First-principles data

We ran DFT-r2SCAN on InAu2AsS4 (P1) (remark: doubtful: this method may have relaxed the cell to another structure than the given one) and found that its static dielectric constant is 10.
When Mg2SnGe2O8 (C2/m) is calculated with DFT-PBEsol, the static dielectric constant is 11.
We ran DFT-r2SCAN on rhombohedral KNbO3 (R3m) and found that its static dielectric constant is 33. As measured, KNbO3 (perovskite, Amm2) has a static permittivity of 700 (298 K).
When NaAlSe2 (C2) (under uniaxial strain of -1.2% in the [010] direction) is calculated with DFT-PBEsol, the static dielectric constant is 5.
We ran DFT-r2SCAN on β′-MoO3 (P21/c) (+2% biaxial strain in the (001) plane) and found that its static dielectric constant is 34. As measured, unstrained MoO3 (Pnma) has a static permittivity of 17 (at 1 kHz).
We ran DFT-PBEsol on Rb2CaF4 (I4/mmm) and found that its static dielectric constant is 18.
When Ba2SrWO6 (I4/m) is calculated with DFT-PBEsol, the static dielectric constant is 28.
We ran DFT-PBEsol on titanium orthosilicate (TiSiO4) (F-43m) and found that its static dielectric constant is 5. In experiments on Ti0.5Si0.5O2 (alloy), the static permittivity is 23 (sol-gel film calcined at 600 C, 0.5 kHz to 13 MHz, approximate).
We ran DFT-PBEsol on Ba3SrAu2O4Cl2 (Cm) and found that its static dielectric constant is 9.
When TeSeO4 (C2221) is calculated with DFT-PBEsol, the static dielectric constant is 54.
When Mg5S3Se2 (Cm) (ε_biax = +1.2% in the (001) plane) is calculated with DFT-r2SCAN, the static dielectric constant is 7.
We ran r2SCAN+D3(BJ)-ATM on BaHSBr (P6_3mc) (cell parameters taken from BaHSI) and found that its static dielectric constant is 8.
We ran DFT-r2SCAN on Zn5S2Se3 (Imm2) (under uniaxial strain of +2.4% in the [010] direction, other dimensions fixed) and found that its static dielectric constant is 9.
We ran DFT-r2SCAN on KCdYF6 (P312) and found that its static dielectric constant is 6.
When TiO2-II (Pbcn) (+1.8% shear strain between [001] and [100]) is calculated with DFT-PBEsol, the static dielectric constant is 68. In experiments on unstrained TiO2 (rutile, P42/mnm), the static permittivity is 100 (ceramic).
We ran DFT-PBEsol on KSr2O6I (R-3) (ε_biax = +0.75% in the (11-20) plane) and found that its static dielectric constant is 10.
We ran DFT-PBEsol on BaCa2P2 (P-3m1) (under uniaxial strain of +1.5% in the [11-20] direction) and found that its static dielectric constant is 16.
When Ba3In2O6 (I4/mmm) (+1% biaxial strain in the (110) plane) is calculated with DFT-PBEsol, the static dielectric constant is 31.
We ran DFT-PBEsol on rock-salt CaO (Fm-3m) (-0.8% uniaxial strain along [110]) and found that its static dielectric constant is 15. As measured, unstrained CaO (Fm-3m) has a static permittivity of 11.1 (infrared dielectric response).
We ran DFT-PBEsol on BaS3 (Aea2) (-1.2% uniaxial strain along [010]) (remark: doubtful) and found that its static dielectric constant is 10.
When CsVOBr3Cl (P1) is calculated with DFT-r2SCAN (remark: doubtful), the static dielectric constant is 6.
When BeCd4S5 (I-4) (at 1 GPa) is calculated with DFT-PBEsol, the static dielectric constant is 10.
When MgCdZnSe3 (P1) is calculated with DFT-PBEsol, the static dielectric constant is 9.
We ran DFT-PBEsol on LaYO2F2 (P4mm) and found that its static dielectric constant is 16.